tetragonal SrMgZnGe2 [I-4m2] | SG4 | DOS within ~0.2 eV of E_F 0.344 states/eV per atom
hexagonal NbIrIn(10-10) slab [P-62m], 6.7 Å film | DFT-r2SCAN | average nearest-neighbor distance 2.705 angstrom | separation of the film's two opposite outermost atomic planes 4.747 angstrom | minimum nearest-neighbour distance 2.612 angstrom
orthorhombic Hf3NbC4 [Cmmm], C_{i}^0, 32-atom cell, from the pure elements | r²SCAN+SOC (remark: doubtful: it includes the strain energy of another functional's geometry) | formation energy 4.63 eV
HfNbSn2S8, Hf_{Sn}^0 (site 1 of 2) in a sheet, 36-atom cell | HSE12s | electron work function 5.74 eV
trigonal Cd3Zn3Se2Te4 [P3m1], Mn_{Zn} (site 2 of 3), 1 in 9 | r²SCAN+rVV10 | net spin magnetic moment per cell 5 Bohr magnetons | largest atomic spin magnetic moment 4.490 Bohr magnetons
wadsleyite (Mg2SiO4) [Imma], Ag_{Si}, 1 in 8 | MACE-MPA-0 (machine-learned potential) | ΔE_sub 10.08 eV
trigonal TaW3S3Se5 [P3m1], H_{i}^0, 36-atom cell, from the pure elements | r²SCAN-L (remark: doubtful: it includes the strain energy of another functional's geometry) | formation energy -0.70 eV
cubic Mn2Rh6B(111) slab [Fm-3m], 13.4 Å film | DFT-PBEsol | electron work function 5.08 eV
tetragonal LaRhP [I4_1md], Sb_{P}, 1 in 10 | DFT-r2SCAN | DOS within ~0.4 eV of E_F 0.544 states/eV per atom
triclinic In6GaSb7 [P1], Ga_{Sb}^0 (site 7 of 7), 28-atom cell, from the pure elements | DFT-HSE06 (remark: doubtful: it includes the strain energy of another functional's geometry) | formation energy 1.82 eV
tetragonal SiGeS4 [I4_1/a] | TASK | CBM effective mass 0.48 m0
trigonal In2Au2Sn(10-10) slab [P-3m1], 11.9 Å film | DFT-HSE06 | DOS within ~0.2 eV of E_F 0.396 states/eV per atom
rhombohedral NdOF(0001) slab, 6.5 Å film | HISS | net magnetization 1.00 Bohr magnetons per atom
tetragonal BaCa2Mg(110) slab [P4mm], 8.7 Å film | optPBE-vdW (remark: doubtful: it includes the strain energy of another functional's geometry) | surface energy γ 0.48 J/m2
orthorhombic CaBi2O4(010) slab [Fdd2], 8.9 Å film | DFT-r2SCAN | electron affinity (EA) 2.41 eV
sodalite-type Ca4Al6O13, Sb_{Ca}, 1 in 8 | DFT-r2SCAN | a-axis lattice constant 8.800 angstrom | average distance from the dopant site to its 4 nearest neighbors 2.360 angstrom | relative change in volume per atom 0.171 %
monoclinic LaSc2Rh9 [C2/m] | DFT-r2SCAN | DOS within ~0.4 eV of E_F 0.946 states/eV per atom
monoclinic Ba2ZnO3 [C2/c], Na_{Ba} (site 2 of 2), 1 in 8 | r²SCAN-L (remark: doubtful: it includes the strain energy of another functional's geometry) | ΔE_sub 3.87 eV
orthorhombic BaO8Cl2 [Fddd], V_{O}^0 (2-fold site), 44-atom cell | HSE12s | theoretical largest gap near E_F 7.744 eV | theoretical gap between the highest occupied and lowest unoccupied levels 7.744 eV
tetragonal Mo3B2 [P4/mbm] | r²SCAN+SOC | DOS within ~0.4 eV of E_F 0.481 states/eV per atom
SnGeTe3 [P-31m], sheet, 3 layers | rVV10 | electron work function 5.06 eV
monoclinic Ag4HgGe2S7 [Cc] | DFT-r2SCAN | a-axis lattice constant 17.63 angstrom | b lattice parameter 6.815 angstrom | unit-cell parameter c 10.59 angstrom | lattice parameter β (conventional cell) 92.83 °; vs measured: a = 17.455, b = 6.809, c = 10.534 Å (on the paper's own axes)
orthorhombic Sc6Zn5Si(010) slab [Cmmm], 7.0 Å film | DFT-PBEsol | electron work function 3.99 eV
tetragonal La2Ga2Sn [P4/mbm], Zn_{Ga}, 1 in 12 | r²SCAN+SOC | DOS within ~0.4 eV of E_F 0.556 states/eV per atom